Crystal	Space group	Case	Functional	Remark	Result	experiment
ZrHf2Te3S2Se	Cm, monoclinic	-	BEEF-vdW	-	volume 29.7 A^3/atom	-
AcSCl	F-43m, cubic	+1% (111) biaxial strain, out-of-plane dimension fixed	r2SCAN	-	mean NN distance 3.064 Å; minimum distance from Cl to its nearest neighbors 3.068 Å; largest Cl–ligand distance in the first coordination shell 3.080 Å	-
Ni5Pt	P-6m2, hexagonal	(0001)-plane biaxial strain: +0.75%	HSE06	-	net magnetization 0.98 μ_B/atom	-
Zn5Hg3S7Se	P3m1, trigonal	-	PBEsol	doubtful	average lattice thermal conductivity at 300 K 1.631 W/(m K)	-
Cd3Se2Te	P3m1, trigonal	-	HSE06	-	volume 31.1 A^3/atom	-
AlIn2Sb3	Cm, monoclinic	-	r2SCAN	-	E_form -0.24 eV per atom	-
AuAgIn3Sn	Pmm2	at 4.5 GPa	r2SCAN	-	frequency of the lowest Γ-point optical mode (negative values denote imaginary frequencies) 49.99 cm^-1	-
Cd3HgS2Te2	P3m1, trigonal	-	r2SCAN	-	crystallographic density Dx 5.880 g/cc; mean NN distance 2.632 Å; lattice parameter a 4.401 Å; lattice constant c 14.43 Å; average nearest-neighbor distance at the 4-coordinate Cd site 2.696 Å	-
Ag2Sr2PAs	P-6m2, hexagonal	-	HSE06	-	calculated band-gap energy 0.57 eV	-
Ni2Ti2GeSi	P4mm, tetragonal	-	r2SCAN+rVV10	-	volume 13.5 A^3/atom	-
AuNi5	P4/mmm, tetragonal	-	EAM (force field)	-	stiffness matrix element C44 80.65 GPa; ν (Hill average) 0.338; vL (polycrystal) 4.446 km/s; polycrystalline transverse sound velocity 2.200 km/s; Debye characteristic temperature from elastic data 321.4 K	-
Mg4HgSTe4	R3m, rhombohedral	-	HSE06	-	calculated band-gap energy 1.40 eV	-
α′-InAg3	Pm-3m, cubic	-0.5% uniaxial strain parallel to [111]	BEEF-vdW	-	electronic density of states near the Fermi level (within about 0.2 eV) 0.324 states/eV per atom; average electron speed at the Fermi level 11.76 10⁵ m/s	-
AlSb	P63/mmc, hexagonal	-	r2SCAN	without LO-TO splitting	maximum zone-center phonon frequency (no LO-TO splitting) 297 cm^-1	AlSb (F-43m): highest zone-centre phonon = 319 cm⁻¹ (infrared reststrahlen reflectivity)
AgCu3YMg	R3m, rhombohedral	-	HSE06	-	electronic density of states near the Fermi level (within about 0.2 eV) 0.375 states/eV per atom	-
NiAgZn5	P4/mmm	-	r2SCAN	-	volume 14.7 A^3/atom	-